Calculations on SnPtS₄ (No. 12) with vdW-DF2 yield a volume of 24 Å³ per atom.
With MACE-MPA-0 (machine-learned potential), we obtain for ZrV₂SiC₄ (No. 156) a bulk modulus of 145 GPa.
Calculations on Tb3VB5C2 (Cmcm) with DFT-PBE yield an energy of formation of -0.4 eV per atom.
With DFT-HSE06, we obtain for elemental iron (No. 225) (uniaxially strained by +1.5% along [111]) (remark: doubtful) a net moment of 2.8 μB per atom. Experiment gives unstrained Fe (Im-3m) a saturation moment per atom of 2.2 μB (bulk).
With DFT-PBEsol, we obtain for LaNiO6Br (P312) (remark: not the ground state; doubtful: two programs disagree under PBEsol) an energy of formation of -1.1 eV per atom.
With HSE06+D3(BJ), we obtain for C34H20F4O2 (P-1) (at 4.5 GPa) a volume of 8 Å³ per atom. Measurements on C34H20F4O2 (P-1) at ambient pressure find a volume of 10.09 Å³/atom (93 K, diffraction).
Calculations on Ca₂LaCuSe₄ (No. 65) with DFT-HSE06 (remark: doubtful) yield a hole mass (harmonic mean over directions) of 0.500 m_e.
With HSE03, we obtain for NbMoCr2C2 (Pm) a volume of 11 Å³ per atom.